First-principles data

Crystal; Symmetry; System; Theory; Remark; Result; experimental value
CuF3; P6322, hexagonal; under biaxial strain of -3% in the (10-10) plane; r2SCAN; -; min. optical phonon freq. at Γ (imag. as negative) 166.0 cm⁻¹; -
Pb5SnS5Te; P3m1, trigonal; under biaxial strain of -1% in the (11-20) plane; M06-SX; -; theoretical electronic band gap 0.3 eV; -
InAl3P2Sb2; Cm, monoclinic; under biaxial strain of -1% in the (001) plane; PBEsol; without LO-TO splitting; ω_max(Γ) 433 cm⁻¹; -
InGaN2; P3m1; -; PET-OMAD-S (machine-learned potential); -; min. optical phonon freq. at Γ (imag. as negative) 101.0 cm⁻¹; -
Fe3Ge; Pm-3m, cubic; under biaxial strain of -1.6% in the (001) plane; LDA; -; net spin moment 1.5 Bohr magnetons per atom; unstrained Fe3Ge (Pm-3m): net moment = 1.65 μB/atom (by magnetisation measurements)
Pt2RhAl; P4/mmm; -; RPA@PBEsol; doubtful: it includes the strain energy of another functional's geometry; ΔH_f -0.7 eV per atom; -
BaZnO2; Cmcm, orthorhombic; pressure: 5 GPa; r2SCAN; -; average volume per atom 15 Å³/atom; BaZnO2 (P3121) at ambient pressure: volume = 16.84 Å³/atom (diffraction)
MgTl2SiSe4; I-42m, tetragonal; +2% (001) biaxial strain, out-of-plane dimension fixed; r2SCAN; -; "energy difference ΔE with respect to the unstrained lattice 4.078 meV atom⁻¹; average in-plane stress (tensile positive) 1.143 GPa"; -
Ba2SrCaO8; Immm; -; r2SCAN; -; average distance from Ca to its 10 nearest neighbors 2.603 Å; -
NaAlS2; C2/c; -; HSE06; -; "density 2.088 g cm⁻³; mean distance to the closest neighbouring atom 2.396 Å; lattice parameter along the a axis 8.394 Å; lattice constant b 9.069 Å; unit cell dimension c 5.930 Å; lattice angle β of the conventional cell 126.5 degrees"; -
KAu2PSe4; I222, orthorhombic; pressure: 6 GPa; evGW0@r²SCAN; -; theoretical E_g (direct) 0.811 eV; -
Ca2PdCuAl4; Amm2, orthorhombic; -; PBEsol; -; bulk modulus K 63 GPa; -